Computed values

| Compound | Space group | Case | Functional | Remark | Result | expt. |
|---|---|---|---|---|---|---|
| MgZnSc4O8 | F-43m | - | PBEsol | - | harmonic average of the effective mass of holes over crystal directions 1.073 m₀ | - |
| MoSeTe | - | free-standing 2D crystal | PBEsol | - | harmonic average of the effective mass of holes over crystal directions 0.815 m₀ | - |
| Ti2Ni2GeSi | P2_1/m | (010) biaxial strain, ε = +1% | LDA | - | total energy per atom referenced to zero strain 2.391 meV per atom; half-trace of the in-plane stress tensor (compression negative) 2.945 GPa | - |
| HfSeTe | - | sheet, +3% biaxial strain in its plane | PBEsol | - | frequency of the lowest Γ-point optical mode (negative values denote imaginary frequencies) 85.60 1/cm | - |
| PbSn | R-3m | - | rSCAN | doubtful: it includes the strain energy of another functional's geometry | enthalpy of formation 0.13 eV per atom | - |
| MgZn3Se2Te2 | Pm | - | MACE-MPA-0 (machine-learned potential) | without LO-TO splitting | highest-frequency Γ mode without LO–TO splitting 272 1/cm | - |
| InAlN2 | R3m | - | LDA | - | enthalpy of formation -0.85 eV per atom | - |
| rock-salt HfN | Fm-3m | - | vdW-DF-cx | - | V/N 11.5 Å3/atom | volume = 11.53 Å³/atom (diffraction) |
| GaS | - | sheet, on the lattice of GaSe | LDA | without LO-TO splitting | highest-frequency Γ mode without LO–TO splitting 336 1/cm | - |
| Cd2ScAl3O8 | R-3m | - | PBE | doubtful: it includes the strain energy of another functional's geometry | enthalpy of formation -2.48 eV per atom | - |
| A-lanthanum oxide | - | (0001) biaxial strain, ε = +0.8% | r2SCAN | - | ε⊥ (normal to the (0001) plane) -1.027 % | - |
| Sc3InN4 | P4/mmm | - | PBEsol | - | frequency of the lowest Γ-point optical mode (negative values denote imaginary frequencies) 121.1 1/cm | - |
| CdHgS2 | P-6m2 | - | rVV10 | - | V/N 28.9 Å3/atom | - |
| PdCo2Si6 | P-3m1 | - | PBEsol | - | V/N 13.5 Å3/atom | - |
| Ba2SnGeS4 | - | free-standing 2D crystal | vdW-DF-cx | - | CBM effective mass 0.28 m₀ | - |
| HfTi7Si8 | Pm | -4.5% biaxial strain in the (001) plane | PBEsol | - | V/N 14.2 Å3/atom | - |
| GeHfO3 | Pm-3m | P = 3 GPa | PBEsol | - | cell length a 4.032 angstrom; ρ_calc 7.577 g/cm3; mean NN distance 2.183 angstrom; ⟨d⟩ from the Ge site to its 12 NNs 2.851 angstrom | - |
| YCrO3 | R-3c | -1.5% biaxial strain in the (0001) plane | PBE | - | maximum site-projected spin moment 2.612 μ_B; total energy per atom referenced to zero strain 6.405 meV per atom; half-trace of the in-plane stress tensor (compression negative) -5.976 GPa | unstrained YCrO3 (orthorhombic perovskite, Pnma): ordered moment = 2.45 μB (for Cr, 12 K, neutron powder diffraction) |
| Hf2Si3C4Ge | R3m | (0001) biaxial strain, ε = +3% | PBE | - | mean density of states in a window of roughly ±0.2 eV centred on EF 0.162 states/eV per atom | - |
| rock-salt indium antimonide | Fm-3m | - | PBEsol | - | mean density of states in a window of roughly ±0.2 eV centred on EF 0.622 states/eV per atom; avg. Fermi velocity vF 9.982 10⁵ m/s | - |
| IrSi2 | Fm-3m | -2.4% [001] uniaxial strain | PET-OMAD-S (machine-learned potential) | - | V/N 15.2 Å3/atom | - |
| cobalt chloride | P-3m1 | keeping the CoBr2 lattice | rev-vdW-DF2 | - | elastic tensor component C44 2.62 GPa; maximum site-projected spin moment 2.509 μ_B; Poisson's ratio (Hill) 0.175 | unstrained CoCl2 (rhombohedral, R-3m): ordered moment = 3.1 μB (for Co, neutron diffraction) |
| TiMn3O6 | R3 | - | MACE-MPA-0 (machine-learned potential) | - | V/N 11.1 Å3/atom | - |
| B1 rubidium bromide | - | - | GLLB-SC | - | harmonic average of the effective mass of holes over crystal directions 1.875 m₀ | - |
| YGaAlN3 | P3m1 | - | PBEsol | doubtful: the cell is unstable against strain in DFT | G_Hill 84.04 GPa; isotropic Young's modulus in the Voigt–Reuss–Hill (VRH) scheme 221.7 GPa; elastic tensor component C11 366.9 GPa; elastic tensor component C12 140.9 GPa; elastic tensor component C13 95.30 GPa; elastic tensor component C33 439.0 GPa | - |
| antiperovskite Cr3GaN | - | +3% [111] uniaxial strain | PBE | - | mean density of states in a window of roughly ±0.2 eV centred on EF 1.070 states/eV per atom; total energy per atom referenced to zero strain 6.548 meV per atom; uniaxial tensile stress (negative in compression) 6.481 GPa | - |
| elpasolite CLLC | - | +1.5% shear deformation between [001] and [110] | HSE06 | - | calculated band-gap energy 6.32 eV | - |
| yttrium oxide | R3m | - | HSE06 | - | calculated band-gap energy 4.59 eV | Y2O3 (cubic, Ia-3): band gap = 5.6 eV |
| Fe2Ni5 | R-3m | (11-20) biaxial strain, ε = +1.5% | EAM (force field) | - | V/N 11.1 Å3/atom | - |
| B2 WMo | Pm-3m | - | LDA | - | V/N 15.2 Å3/atom | - |
| W2TeO9 | Cmmm | -2.4% [001] uniaxial strain | PBEsol | - | cell length a 7.405 angstrom; lattice constant b 12.70 angstrom; lattice constant c 3.713 angstrom; ρ_calc 6.078 g/cm3; mean NN distance 1.882 angstrom; minimum distance from O to its nearest neighbors 1.856 angstrom | - |
| SnPbSi | Cm | keeping the SnGeSi lattice | r2SCAN | doubtful | mean density of states in a window of roughly ±0.2 eV centred on EF 0.029 states/eV per atom | - |